DFT results

Compound, Symmetry, System, Method, Remark, Result, expt.
Mo₂Si₆W, C222, "(001) slab, 19.7 Å thick film", HSE06, -, calculated band gap 0.0 eV, -
ordered Si₂.₅Ge₁.₅C, I4̄m2, -, PET-OMAD-S (machine-learned potential), -, elastic stiffness coefficient c44 75.01 GPa; Poisson's ratio (Hill) 0.263; empirically estimated Vickers hardness 9.498 GPa; longitudinal wave velocity of the polycrystalline aggregate 7.056 km/s; aggregate shear-wave velocity V_S 3.999 km/s; Θ_D (elastic) 523.8 K, -
AlGaInO₆Sc, R3, -, MACE-MPA-0 (machine-learned potential), -, isotropic shear modulus μ (Hill approximation) 83.10 GPa; VRH-averaged elastic modulus E 216.5 GPa; elastic stiffness coefficient c11 314.5 GPa; elastic stiffness coefficient c12 142.7 GPa; elastic stiffness coefficient c13 111.0 GPa; elastic stiffness coefficient c33 293.1 GPa, -
Ti2Mo2CN, I-4m2, -, PBEsol, -, a-axis lattice constant 4.196 Å; unit-cell edge length c 8.421 Å; density 7.026 g/cm^3; mean distance to the closest neighbouring atom 2.014 Å; min. internuclear distance 1.992 Å, -
FePdSi₂Zr, I4̄m2, "(100) slab, 5.8 Å thick film", PET-OMat-S (machine-learned potential), -, surface energy γ 1.9 J m⁻², -
BiSbSe₃, R3m, "neutral Bi on the Sb site, (0001)-oriented, in-plane biaxial strain of -0.5%, supercell size 35 atoms", PBE+D3(BJ), -, mean radial shift ⟨Δr⟩ of the defect's first neighbours (negative if inward) 0.053 Å; largest displacement magnitude among host-lattice atoms 0.091 Å, -
cubic diamond (carbon), -, "(111) slab, slab thickness 4.1 Å, H-passivated", PBEsol, -, electron affinity 1.0 eV, -
Ge₅Si, I4̄m2, "(100) slab, slab thickness 4.0 Å, H-passivated", PBEsol, -, ionization potential 4.9 eV, -
Ge₂IrNiPd₂, P2₁/m, "neutral Ni on the Ge site (next to 3 Ir, 1 Ni and 5 Pd), 24-atom supercell, elemental reference states", PBE, -, ΔE_f 2.1 eV, -
titanium monosulfide (TiS), -, "thin film exposing the (112̄0) face, film thickness ~8 Å", PBE, -, a-axis lattice constant 3.221 Å; cell length b 5.661 Å; mean distance to the closest neighbouring atom 2.429 Å; vertical distance between the top and bottom atoms 6.899 Å, -
F₆GeKNa, F4̄3m, "(110) slab, 11.7 Å thick film", PBE, -, calculated band gap 5.2 eV, -
ordered Sn₀.₅Si₀.₅, F4̄3m, -, LDA, -, isotropic shear modulus μ (Hill approximation) 40.58 GPa; VRH-averaged elastic modulus E 100.7 GPa; ΔE_mix vs. Fd3̄m Si and Fd3̄m Sn 136.9 meV atom⁻¹; Poisson's ratio (Hill) 0.240; longitudinal wave velocity of the polycrystalline aggregate 5.099 km/s; aggregate shear-wave velocity V_S 2.982 km/s, -
cubic boron arsenide, -, "(110) slab, 8.5 Å thick film", PBEsol+D3, -, ionization potential 5.1 eV, -
YTlGe, Cmcm, -, PET-OMat-S (machine-learned potential), -, mean atomic volume 24 Å3/atom, -
MnPS3, C2/m, "sheet, 1 layer", r2SCAN+rVV10, not the ground state, electron affinity 4.9 eV, -
IGZO (InGaZnO₄), R3m, "neutral In on the Ga site, supercell size: 28 atoms", HSE06@PBE, -, calculated maximum bandgap in the neighbourhood of the Fermi energy 2.789 eV; calculated HOMO-LUMO energy gap ΔE_HL 2.789 eV, "undoped InGaZnO4 (R-3m): band gap 3.27 eV (powder, optical gap)"